{"compound": "SnCdPb3Te5", "space_group": "R3m, #160", "method": "PBEsol", "atomic volume [Å^3/atom]": 32}
{"compound": "hcp Al", "space_group": "P63/mmc", "system": "-0.8% uniaxial strain along [0001]", "method": "PBEsol", "remark": "doubtful: the k-mesh, or the interpolation on it, may be too coarse", "atomic volume [Å^3/atom]": 16, "experiment": "unstrained Al (Fm-3m): volume = 16.41 Å³/atom (diffraction)"}
{"compound": "C7H13ClN2O5", "space_group": "P21/c, #14", "method": "HSE06+D3(BJ)", "computed band gap [eV]": 6.2}
{"compound": "Nb2Si3C5", "space_group": "I-4m2, #119", "system": "-1.2% biaxial strain parallel to (001)", "method": "SevenNet-l3i5 (machine-learned potential)", "energy relative to the unstrained structure [meV/atom]": 2.708, "mean in-plane stress σ∥ (positive = tensile) [GPa]": -2.983}
{"compound": "Ni5Co7", "space_group": "Pmm2, #25", "method": "HSE12s", "magnetic moment per atom [μ_B/atom]": 1.6}
{"compound": "CrPt5", "space_group": "Pm", "system": "-1.2% uniaxial strain along [010]", "method": "HSE03", "density of electronic states g(E) within roughly 0.4 eV on either side of the Fermi level [states/eV per atom]": 0.656, "highest spin moment of any atom [μB]": 3.466, "energy relative to the unstrained structure [meV/atom]": 2.534, "uniaxial stress σ (positive in tension) [GPa]": -4.174}
{"compound": "Zr4Mg2CN", "space_group": "P-3m1, #164", "method": "PET-OMAD-S (machine-learned potential)", "atomic volume [Å^3/atom]": 18}
{"compound": "SnIn2MgO6", "space_group": "P-3m1, #164", "method": "r²SCAN+D3(BJ)", "atomic volume [Å^3/atom]": 13}
{"compound": "5H-CrBaO3", "space_group": "P-3m1, #164", "system": "cell parameters taken from BaVO3", "method": "OFR2", "magnetic moment per atom [μ_B/atom]": 0.4}
{"compound": "WHfO5", "space_group": "Pm, #6", "method": "r2SCAN", "atomic volume [Å^3/atom]": 13}
{"compound": "TiMn2Se6", "space_group": "P-3m1", "system": "at 2 GPa", "method": "rMS-RPBEl", "magnetic moment per atom [μ_B/atom]": 0.7}
{"compound": "In2Zn", "space_group": "Fm-3m, #225", "method": "PBEsol", "remark": "without LO-TO splitting", "ω_max(Γ) [cm⁻¹]": 138}
{"compound": "ordered Si0.5Ge0.25Sn0.25", "space_group": "Pmm2, #25", "system": "+3% biaxial strain parallel to (001)", "method": "GFN1-xTB (tight binding)", "lowest optical phonon frequency at Γ (imaginary shown as negative) [cm⁻¹]": 64.33}
{"compound": "CoFe2YC", "space_group": "P4/mmm, #123", "method": "r²SCAN+rVV10", "atomic volume [Å^3/atom]": 13}
{"compound": "Co", "space_group": "Fm-3m", "method": "PBEsol", "theoretical density [g/cm^3]": 9.426, "mean NN distance [Å]": 2.449, "lattice parameter along the a axis [Å]": 3.463, "mean Co-site bond distance (CN = 12) [Å]": 2.449, "experiment": "density = 8.8 g/cm³ (fcc, 298 K), a = 3.545 Å (α (fcc), above 422 °C)"}
{"compound": "As5P", "system": "sheet, isotropic in-plane strain of +3%", "method": "PBEsol", "remark": "without LO-TO splitting", "ω_max(Γ) [cm⁻¹]": 363}